First-principles data

- ordered CsTaSe1.5S1.5 in #156, SL with (m, n) = (2, 2): DFT (r2SCAN) V/N 30.3 Å³/atom
- ordered Al0.5Ga0.5PO4 in #5, SL with (m, n) = (2, 2): DFT (LDA) V/N 13.7 Å³/atom
- ordered Ta1.5Nb1.5CN2 in #25, SL with (m, n) = (2, 2): DFT (PBEsol) V/N 10.8 Å³/atom
- Au in Fm-3m: RPBE+D3 V/N 18.4 Å³/atom [experimental value: volume = 16.88 Å³/atom (293 K, diffraction)]
- CdTiCSe in #25: DFT (PBE) V/N 20.1 Å³/atom
- Au2Pd3 in #71: DFT (PBE) V/N 16.3 Å³/atom
- YTaSiGe in #7, SL with (m, n) = (2, 2): DFT (PBEsol) V/N 18.0 Å³/atom
- ordered Ga0.5Al0.5As0.5P0.5 in #6, SL with (m, n) = (1, 1): PET-OMat-S (machine-learned potential) V/N 22.2 Å³/atom
- Zr4H7O in P-43m: SevenNet-l3i5 (machine-learned potential) V/N 9.9 Å³/atom
- Ni2MnFe in #187, SL with (m, n) = (4, 4): DFT (PBEsol) V/N 10.5 Å³/atom
- ordered Cd0.5Hg0.5O in #129, SL with (m, n) = (2, 2): PET-OMat-S (machine-learned potential) V/N 14.4 Å³/atom [experimental value: Cd0.5Hg0.5O (C2/m): volume = 15.04 Å³/atom (diffraction)]
- ordered Ba0.5Sr0.5TiO3 in #123, SL with (m, n) = (1, 1): DFT (LDA) V/N 12.0 Å³/atom
- InZnSiN3 in #9: DFT (r2SCAN) V/N 11.8 Å³/atom
- ordered Ta0.5Nb0.5WGeSi3 in #6, SL with (m, n) = (1, 1): DFT (r2SCAN) V/N 14.4 Å³/atom
- ordered W0.5Mo0.5SeS in #187, SL with (m, n) = (4, 4): GFN1-xTB (tight binding) V/N 18.3 Å³/atom
- CrMoN2 in P-3m1: MACE-MPA-0 (machine-learned potential) V/N 9.3 Å³/atom
- indium in #194: DFT (PBEsol) V/N 25.1 Å³/atom [experimental value: In (I4/mmm): volume = 25.49 Å³/atom (diffraction)]
- TaWMo4 in #65, SL with (m, n) = (1, 1): EAM (force field) V/N 16.0 Å³/atom
- ScInGa2O6 in #164, SL with (m, n) = (1, 1): DFT (PBE) V/N 11.8 Å³/atom
- Cu2ScGaO4 in P-3m1, 1 + 1 superlattice: SevenNet-l3i5 (machine-learned potential) V/N 12.2 Å³/atom
- VGeO4 in #113, SL with (m, n) = (2, 2): SevenNet-0 (machine-learned potential) V/N 10.0 Å³/atom
- LaYH2O4 in #2, SL with (m, n) = (2, 2): DFT (r2SCAN) V/N 12.2 Å³/atom
- Pt in Fm-3m: PET-MAD-S 1.6 (machine-learned potential) V/N 15.4 Å³/atom [experimental value: volume = 15.08 Å³/atom (diffraction)]
- KLaTiRuO6 in #123, SL with (m, n) = (2, 2): MACE-MPA-0 (machine-learned potential) V/N 12.5 Å³/atom